When NiCuAl2 [#123] is calculated with PBEsol, the resistivity at 300 K is 6.0 μΩ cm.
We ran PBEsol on hcp Zn [#194] and found that its resistivity at 300 K is 5.1 μΩ cm. As measured, it has a resistivity of 5.9 μΩ cm (298 K).
When HfMoCO [P3m1] (on the lattice of HfMoCN) is calculated with r2SCAN, the resistivity at 300 K is 82.6 μΩ cm.
When Pt2Si [#139] (sheared by +3.38% between the [100] and [001] axes) is calculated with PBEsol (remark: doubtful: the differences between the cells may be largely numerical noise or rounding), the resistivity at 300 K is 4.2 μΩ cm. In experiments on Pt2Si (I4/mmm), the resistivity is 35.2 μΩ cm (film, 295 K, four-point probe).